{"formula": "Ru2PtAgAl4", "sg": "R-3m", "xc": "SevenNet-0 (machine-learned potential)", "frequency of the lowest Γ-point optical mode (negative values denote imaginary frequencies) [1/cm]": 22.92}
{"formula": "InAlPAs", "sg": "#6", "case": "in the unit cell of InAlPSb", "xc": "PBE", "calculated bandgap energy [eV]": 0.5}
{"formula": "Ga₂SeS", "sg": "#186", "xc": "LDA", "E_form [eV atom⁻¹]": -0.6}
{"formula": "InAl5N6", "sg": "P3m1", "case": "at 20 GPa", "xc": "PBEsol", "volumetric change [%]": -8.571}
{"formula": "CdZn₆Se₃Te₄", "sg": "#160", "xc": "PBEsol", "cell volume per atom [Å³/atom]": 26}
{"formula": "InAl₂PAs₂", "sg": "#119", "case": "at 0.5 GPa", "xc": "PW91", "cell volume per atom [Å³/atom]": 24}
{"formula": "In₂GaAlO₆", "sg": "#187", "case": "-0.75% isotropic strain within the (0001) plane", "xc": "MACE-MPA-0 (machine-learned potential)", "cell volume per atom [Å³/atom]": 12}
{"formula": "W₃MoTe₈", "sg": "#187", "xc": "HSE06@PBE", "calculated bandgap energy [eV]": 1.2}
{"formula": "SrTiO₃", "sg": "#38", "case": "uniaxial [100] strain of +1.6%, laterally clamped", "xc": "r2SCAN", "remark": "without LO-TO splitting", "ω_max(Γ) [1/cm]": 543, "experimental value": "unstrained SrTiO3 (cubic perovskite, Pm-3m): highest zone-centre phonon = 544 cm⁻¹ (single crystal, 300 K, infrared ellipsometry)"}
{"formula": "HfTiO₄", "sg": "#119", "xc": "PBEsol0", "calculated smallest direct gap [eV]": 4.780}
{"formula": "Ca₂YInSe₅", "sg": "#36", "xc": "LDA", "effective mass of electrons [m₀]": 0.21}
{"formula": "Bi3TiAl2O9", "sg": "P4/mmm", "case": "at 8 GPa", "xc": "PBEsol", "cell volume per atom [Å³/atom]": 11}
{"formula": "Cu2SSe", "sg": "P3m1", "xc": "MACE-MPA-0 (machine-learned potential)", "cell volume per atom [Å³/atom]": 19}
{"formula": "Ta4Ru2N3", "sg": "C2/m", "case": "on the lattice of Ta4Nb2N3", "xc": "LDA", "calculated bandgap energy [eV]": 0.0}
{"formula": "LuPb₂SbO₆", "sg": "#123", "xc": "revTPSS", "remark": "doubtful: it includes the strain energy of another functional's geometry", "E_form [eV atom⁻¹]": -1.8}
{"formula": "WMoS₄", "case": "nanosheet", "xc": "HSEsol", "CBM depth below vacuum [eV]": 4.1}
{"formula": "NaNiGeO₄", "sg": "#19", "xc": "PBE+U", "lattice parameter a [Å]": 7.327, "lattice constant b [Å]": 7.448, "cell length c [Å]": 7.718}
{"formula": "Zn₂PCl", "sg": "#156", "xc": "PBEsol+D3(BJ)", "B0 [GPa]": 61}
{"formula": "LiAgF₂", "sg": "#166", "xc": "SevenNet-0+D3(BJ) (machine-learned potential)", "E_form [eV atom⁻¹]": -1.9}
{"formula": "Hf₅ZrN₆", "sg": "#12", "case": "-3% isotropic strain within the (001) plane", "xc": "PBEsol", "cell volume per atom [Å³/atom]": 11}
{"formula": "AlB2-type NbB2", "sg": "P6/mmm", "xc": "r2SCAN", "density of states N(E) averaged over approximately EF ± 0.2 eV [states/eV per atom]": 0.331, "Fermi velocity averaged over the Fermi surface [10⁵ m/s]": 8.520}
{"formula": "ZrTi₃Si₃Ge", "sg": "#6", "case": "+2.4% isotropic strain within the (001) plane", "xc": "PBEsol", "cell volume per atom [Å³/atom]": 16}
{"formula": "LiInPI", "sg": "#160", "case": "in the unit cell of LiInPBr", "xc": "LDA", "effective mass of electrons [m₀]": 0.39}
{"formula": "α-Mg₂SiO₄", "xc": "TPSS", "remark": "doubtful: it includes the strain energy of another functional's geometry", "E_form [eV atom⁻¹]": -2.9, "experimental value": "formation enthalpy = -2172 kJ/mol (orthorhombic, 298 K)"}